DFT results

We ran DFT-PBEsol on MgScTi in P3m1 and found that its C13 is 19.65 GPa, its C33 is 149.3 GPa, its C44 is 28.34 GPa, its direction-averaged Drude plasma frequency is 2.204 eV, its Drude ħω_p (ab-plane component) is 2.337 eV and its bare c-axis plasma frequency ωp,c is 1.910 eV.

When NaTlS in P3m1 is calculated with PBEsol+D3(BJ), the ΔEf is -0.79 eV/atom.

We ran DFT (r2SCAN) on Cu2HgGeTeSSe2 in P1 (remark: doubtful: the gap is so narrow that the bands may be crossed or inverted) and found that its theoretical smallest valence-to-conduction band gap at the same k-point is 0.043 eV.

When ordered K2PtSTe0.5Se0.5 in Cm, monoclinic is calculated with DFT-PBEsol, the min. optical phonon freq. at Γ (imag. as negative) is 54.60 cm^-1.

We ran DFT-PBEsol on CdO4SnZn in Imma, orthorhombic (remark: without LO-TO splitting) and found that its maximum zone-center phonon frequency (no LO-TO splitting) is 585 cm^-1.

When GaIn3N3Sb in Cm, monoclinic is calculated with hybrid DFT (HSE06), the theoretical E_gap is 0.00 eV.

When CdGa4Bi4S in R3m is calculated with MACE-MPA-0 (machine-learned potential), the bulk modulus B0 is 44 GPa.

We ran DFT (LDA) on ordered AgInSe0.5S1.5 in C2, monoclinic (biaxial ε∥ = +1%, (001) plane) and found that its energy relative to the unstrained structure is 0.981 meV/atom and its mean in-plane stress (negative in compression) is 0.656 GPa.

We ran revTPSS on CoPS in Pmn21 (+1% uniaxial strain along [100]) and found that its volume is 13.3 Å³/atom.

We ran r²SCAN+D3(BJ) on Sb2Se5Sn in P1, triclinic (ε_biax = -2.4% in the (001) plane, all other strains zero) and found that its min. optical phonon freq. at Γ (imag. as negative) is 37.87 cm^-1.

Experiment gives unstrained BN (hexagonal, P63/mmc) a band gap of 6.4 eV (approximate). When hexagonal boron nitride (+3.6% [1-100] uniaxial strain) is calculated with GW (G0W0 from HSE06), the theoretical E_gap is 6.13 eV.

We ran PET-MAD-S 1.6 (machine-learned potential) on Al6AsP5 in P-4m2, tetragonal (-1.6% [001] uniaxial strain) and found that its volume is 20.8 Å³/atom.

When GaGeK in P63/mmc, hexagonal is calculated with SevenNet-0+D3(BJ) (machine-learned potential), the volume is 27.8 Å³/atom.

We ran DFT-PBEsol on Cd2MgTe3 in Cmc21, orthorhombic (-0.75% [001] uniaxial strain) (remark: without LO-TO splitting) and found that its maximum zone-center phonon frequency (no LO-TO splitting) is 247 cm^-1.

We ran DFT (r2SCAN) on ordered Ta1.5Nb0.5HfC3 in P3m1, trigonal and found that its electrical resistivity at 300 K is 26.9 uOhm cm.

When Nb2Si2V in P4/mbm, tetragonal is calculated with AM05+SOC, the DOS near EF (about ±0.2 eV) is 0.789 states/eV per atom.

We ran DFT (r2SCAN) on BiInS3 in P21/m, monoclinic (ε_biax = +1.6% in the (010) plane, all other strains zero) and found that its static dielectric constant is 47.4.

We ran DFT-PBEsol on ordered HgS0.25Se0.75 in P-4m2, tetragonal (remark: doubtful: two programs disagree under PBEsol; metallic, and in good metals electrons carry most of the heat; the lattice part leaves out scattering by electrons, so may be too high) and found that its κl,avg (300 K) is 0.964 W/mK, its lattice thermal conductivity perpendicular to the c axis at 300 K is 1.002 W/mK, its κL,c(300 K) is 0.888 W/mK and its mean κ_lat of the monoisotopic crystal at T = 300 K is 0.966 W/mK.

Experimentally, MgSiO3 (Pbca) at ambient pressure has a volume of 10.39 Å³/atom (diffraction). We ran rMS-RPBEl on LiNbO3-type magnesium metasilicate (at a pressure of 6 GPa) and found that its volume is 8.4 Å³/atom.

When CIn2Ru2Y in P4/mmm, tetragonal is calculated with hybrid DFT (HSE06), the bulk modulus B0 is 148 GPa.

We ran r²SCAN+D3(BJ) on t-elemental selenium (ε = +1.5% along [1-100], all other strain components zero) (remark: doubtful: it relaxed to a cell whose proportions differ from the given one's by over 8%) and found that its energy relative to the unstrained structure is 0.369 meV/atom and its tension-positive uniaxial stress is 0.284 GPa.

We ran r²SCAN+SOC on AgCuSi2Sr in I-4m2, tetragonal and found that its ΔEf is -0.31 eV/atom.

We ran DFT-PBEsol on Al7NP6 in I-4m2, tetragonal and found that its ΔEf is -0.60 eV/atom.

When AsAuC2Hf4 in P-6m2, hexagonal is calculated with DFT (r2SCAN), the electrical resistivity at 300 K is 41.2 uOhm cm.

When Pb2Sn2Te5Zn in P3m1, trigonal is calculated with DFT-PBEsol (remark: doubtful), the electron effective mass m* is 0.21 m_e.

When BaCu2Ni in R3m, rhombohedral is calculated with PET-OMat-S (machine-learned potential), the volume is 21.0 Å³/atom.

When Ba2O6SnTa in P4/mmm, tetragonal (at a pressure of 16 GPa) is calculated with DFT (LDA), the DOS near EF (about ±0.2 eV) is 0.288 states/eV per atom.

We ran OFR2 on Mg4Pt3AuAlGa in P1 and found that its ΔEf is -0.72 eV/atom.

We ran PET-OMat-S (machine-learned potential) on Ni2PdSc9 in Immm, orthorhombic and found that its transverse sound velocity vt of the polycrystalline aggregate is 2.759 km/s and its elastic-constant Debye temperature TD is 334.6 K.

We ran hybrid DFT (HSE06) on ordered Sn0.25Ge0.5Si0.25O2 in P2/m, monoclinic and found that its volume is 9.5 Å³/atom.

We ran DFT (r2SCAN) on NiInSn in I4/mmm and found that its D_calc is 8.342 g/cm^3, its average distance from each atom to its closest neighbor is 2.700 Å, its a-axis lattice constant is 4.389 Å, its cell parameter along the c axis is 12.08 Å and its average distance from the In site to its 9 nearest neighbors is 2.904 Å.

When Ga0.25Al0.75N (alloy, wurtzite, P63mc) is measured, the band gap is 5.25 eV (film, 300 K, deep-UV photoluminescence). We ran hybrid DFT (HSE06) on ordered Ga0.25Al0.75N in P3m1, trigonal (at a pressure of 15 GPa) and found that its theoretical smallest valence-to-conduction band gap at the same k-point is 5.256 eV.